First-principles data

| Compound | Space group | Case | Functional | Remark | Formation energy [eV/atom] | experiment |
|---|---|---|---|---|---|---|
| Ti2MnRh2AuGa2 | P-4m2 | - | mBEEF | - | -0.68 | - |
| Lu2InGaC2O2 | P3m1 | - | WC | doubtful: it includes the strain energy of another functional's geometry | -1.24 | - |
| Ga5N3As2 | R3m | - | PET-OMAD-S (machine-learned potential) | - | -0.18 | - |
| orthorhombic ZnSiN2 | Pna21 | - | DFT (PBEsol) | - | -0.93 | - |
| C18H10Cl2Sb2 | P21/c | - | DFT-LDA | doubtful: it includes the strain energy of another functional's geometry | 0.21 | - |
| AgAuTl2Te8 | P-1 | - | HSE06 hybrid DFT | - | -0.02 | - |
| CsRbMnCl4Br2 | I-4m2 | - | DFT (PBEsol) | - | -1.46 | - |
| TaMo3Ir2Co2 | Fmm2 | - | PET-OMat-S (machine-learned potential) | - | -0.19 | - |
| Pt3SSe2Te3 | P3m1 | - | HSE06 hybrid DFT | doubtful: it includes the strain energy of another functional's geometry | -0.43 | - |
| Au2Si | Fm-3m | - | DFT (PBEsol) | - | -0.03 | - |
| IrGe | F-43m | - | vdW-DF2 | - | -0.04 | IrGe (Pnma): formation enthalpy -66.2 kJ/mol (by direct synthesis calorimetry) |
| HgSnSeTe | Amm2 | - | DFT-LDA | doubtful: it includes the strain energy of another functional's geometry | -0.12 | - |
| Hf3CoBi | P21/m | - | HSE06 hybrid DFT | - | -0.17 | - |
| Cu3Cd2AsO6 | C2/m | - | MACE-MPA-0 (machine-learned potential) | - | -1.01 | - |
| VGe2 | Fddd | - | DFT (PBEsol) | - | -0.22 | - |
| MnCu2Ga | P4/mmm | - | rSCAN | not the ground state; doubtful: it includes the strain energy of another functional's geometry | -0.10 | - |
| ZnSe | P63/mmc | - | PET-MAD-S 1.6 (machine-learned potential) | - | -0.53 | ZnSe (F-43m): formation enthalpy -170 kJ/mol (give or take 0.022, at room temperature, by oxide-melt solution calorimetry) |
| InAl4PAs4 | R3m | - | r2SCAN meta-GGA | - | -0.58 | - |
| Zn5HgO6 | C2/m | - | optB88-vdW | doubtful: it includes the strain energy of another functional's geometry | -1.39 | - |
| LaPt2As | I-42d | - | PET-MAD-S 1.6 (machine-learned potential) | - | -0.88 | - |
| PtPd2Sn | P4/mmm | - | TM | doubtful: it includes the strain energy of another functional's geometry | -0.56 | - |
| TiRu4Ge3 | I4/mmm | - | PET-OMat-S (machine-learned potential) | - | -0.43 | - |
| CoRhCl6 | R-3 | - | r2SCAN meta-GGA | - | -0.74 | - |
| FeTaTe3 | P21/m | spins ferromagnetic | HSE06+D3(BJ) | doubtful: it includes the strain energy of another functional's geometry | -0.31 | - |
| Mg3ZnPb2S4Se2 | P1 | - | HSE06 hybrid DFT | doubtful: it includes the strain energy of another functional's geometry | -1.04 | - |
| Au2CuSn4 | R-3m | - | optB88-vdW | doubtful: it includes the strain energy of another functional's geometry | -0.09 | - |
| CrNiF6 | R-3 | - | vdW-DF-cx | doubtful: it includes the strain energy of another functional's geometry | -2.24 | - |
| Ba2HfGeO6 | P4/mmm | - | MS1 | - | -2.89 | - |
| Rh2Pt5 | C2/m | - | r2SCAN meta-GGA | - | -0.01 | - |
| NbRh3B | Pm-3m | - | HSE06 hybrid DFT | doubtful: it includes the strain energy of another functional's geometry | -0.42 | - |
| CuNCO | Pm | - | RPA@r²SCAN | doubtful: it includes the strain energy of another functional's geometry | 0.49 | - |
| ZnSi2O5 | C2/c | - | r2SCAN meta-GGA | - | -2.62 | - |